compound	space group	case	theory	remark	result	experimental value
Ta2PtPd	Cmmm	(001)-plane biaxial strain: +0.5%	HSE06	-	DOS near E_F (about ±0.2 eV) 0.479 states/eV per atom; mean Fermi speed 6.656 10⁵ m/s; energy relative to the unstrained structure 1.238 meV/atom; average in-plane stress (σ_xx + σ_yy)/2 (tensile > 0) 2.575 GPa	-
BaSrCu3O5	Amm2	(001)-plane biaxial strain: -1%	AM05	-	DOS near E_F (about ±0.2 eV) 0.331 states/eV per atom; energy relative to the unstrained structure 1.541 meV/atom; average in-plane stress (σ_xx + σ_yy)/2 (tensile > 0) -1.716 GPa	-
Zr2NbSb	Ama2	-	optB88-vdW	-	DOS near E_F (about ±0.2 eV) 1.363 states/eV per atom	-
MgLa2N2	I4/mmm	-	LDA	-	DOS near E_F (about ±0.2 eV) 0.392 states/eV per atom	-
Ca3AgMg2	P4/mmm	-	LAK	-	DOS near E_F (about ±0.2 eV) 0.743 states/eV per atom	-
Ta3Ga	P4/mmm	-	PBEsol	-	DOS near E_F (about ±0.2 eV) 0.501 states/eV per atom	-
AgTi4	I4/mmm	shear strain of +3% between the [100] and [001] directions	r2SCAN	-	DOS near E_F (about ±0.2 eV) 1.208 states/eV per atom; energy relative to the unstrained structure 3.308 meV/atom; shearing stress (τ) 2.118 GPa	-
MgLaPdSi2	I-4m2	-	LDA	-	DOS near E_F (about ±0.2 eV) 0.247 states/eV per atom	-
CaRu2P2	I4/mmm	keeping the YbRu2P2 lattice	PBEsol	-	DOS near E_F (about ±0.2 eV) 0.289 states/eV per atom	-
Ti2Sn	P63/mmc	(0001)-plane biaxial strain: -1.5%	PBEsol	-	DOS near E_F (about ±0.2 eV) 0.589 states/eV per atom; energy relative to the unstrained structure 8.213 meV/atom; average in-plane stress (σ_xx + σ_yy)/2 (tensile > 0) -5.180 GPa	-
HfTiMo2	Fm-3m	-	PBEsol	-	DOS near E_F (about ±0.2 eV) 1.536 states/eV per atom; mean Fermi speed 4.432 10⁵ m/s; intraband plasma frequency ω_p (isotropic average) 8.019 eV; orientation-averaged ρλ product 4.358 10⁻¹⁶ Ω m²	-
ZrTi2TaGe2	P4mm	-	r2SCAN	-	DOS near E_F (about ±0.2 eV) 0.677 states/eV per atom; intraband plasma frequency ω_p (isotropic average) 3.726 eV; basal-plane Drude plasma energy ħω_p 4.168 eV; intraband plasma frequency ω_p (E ∥ c) 2.630 eV; orientation-averaged ρλ product 13.42 10⁻¹⁶ Ω m²; product of resistivity and electron mean free path in the ab plane 10.95 10⁻¹⁶ Ω m²	-
D022 VNi3	-	-	LDA	-	DOS near E_F (about ±0.2 eV) 0.649 states/eV per atom; mean Fermi speed 2.805 10⁵ m/s	-
Zr2MnVPt4	Cmmm	-	PBEsol	doubtful	DOS near E_F (about ±0.2 eV) 0.861 states/eV per atom; spin polarisation near the Fermi level -20.66 %; Hill-averaged shear modulus G_H 84.28 GPa; E_VRH 220.2 GPa; largest single-site spin moment (m_max) 3.326 Bohr magnetons; ν_VRH 0.306	-
Ti2Mo2Rh	I4/mmm	-	vdW-DF2	-	DOS near E_F (about ±0.2 eV) 0.513 states/eV per atom	-
TiTa2Al2	P4/mbm	-	HSEsol+SOC	-	DOS near E_F (about ±0.2 eV) 0.424 states/eV per atom	-
Ta3Mn	P4/mmm	-	HSE06	-	DOS near E_F (about ±0.2 eV) 0.770 states/eV per atom; mean Fermi speed 5.719 10⁵ m/s	-
FeSi	Pm-3m	+3% biaxial strain in (001), no Poisson relaxation	HSE06	doubtful	DOS near E_F (about ±0.2 eV) 0.054 states/eV per atom	-
D03 Fe3Ge	-	-	r2SCAN	doubtful	DOS near E_F (about ±0.2 eV) 0.789 states/eV per atom; largest single-site spin moment (m_max) 2.709 Bohr magnetons	Fe3Ge (Pm-3m): ordered moment = 2.2 μB (for Fe, by magnetisation measurements)
Au3P2	P-4m2	-	r2SCAN	-	DOS near E_F (about ±0.2 eV) 0.409 states/eV per atom; intraband plasma frequency ω_p (isotropic average) 6.902 eV; basal-plane Drude plasma energy ħω_p 7.654 eV; intraband plasma frequency ω_p (E ∥ c) 5.074 eV; orientation-averaged ρλ product 9.654 10⁻¹⁶ Ω m²; product of resistivity and electron mean free path in the ab plane 7.939 10⁻¹⁶ Ω m²	-
beta-MoB	Cmcm	+0.5% biaxial strain in the (010) plane	OFR2	-	DOS near E_F (about ±0.2 eV) 0.444 states/eV per atom; mean Fermi speed 5.808 10⁵ m/s; energy relative to the unstrained structure 0.896 meV/atom; average in-plane stress (σ_xx + σ_yy)/2 (tensile > 0) 2.816 GPa	-
Mg6ZnGa	I4/mmm	-	OFR2	-	DOS near E_F (about ±0.2 eV) 0.365 states/eV per atom	-
BaAu3Si	I4mm	-	LDA (VWN)	-	DOS near E_F (about ±0.2 eV) 0.431 states/eV per atom	-
HgTe	P63/mmc	-	LDA	-	DOS near E_F (about ±0.2 eV) 0.462 states/eV per atom; mean Fermi speed 6.588 10⁵ m/s	-
Mo2O3	R-3c	-	r2SCAN	-	DOS near E_F (about ±0.2 eV) 0.139 states/eV per atom	-
Ta3C2	R-3m	-	HISS+SOC	-	DOS near E_F (about ±0.2 eV) 0.210 states/eV per atom	-
Sr4Zn	I4/m	-	PBEsol	-	DOS near E_F (about ±0.2 eV) 1.189 states/eV per atom; Hill-averaged shear modulus G_H 6.44 GPa; E_VRH 16.92 GPa; stiffness matrix element C11 20.93 GPa; stiffness matrix element C12 15.63 GPa; stiffness matrix element C13 6.94 GPa	-
Ga2Al2N3Sb	Cmm2	-	MS-PBEl	-	DOS near E_F (about ±0.2 eV) 0.287 states/eV per atom	-
IrRhCdGa	F-43m	-	MN12-L	-	DOS near E_F (about ±0.2 eV) 0.278 states/eV per atom; mean Fermi speed 8.276 10⁵ m/s	-
La2GaSn2Ge	P-6m2	-	HSE06	-	DOS near E_F (about ±0.2 eV) 0.419 states/eV per atom	-
MnNi3S4	P-43m	-	r2SCAN	-	DOS near E_F (about ±0.2 eV) 0.511 states/eV per atom	-
ZrSnS3Te	P3m1	-	r2SCAN+rVV10	-	DOS near E_F (about ±0.2 eV) 0.247 states/eV per atom	-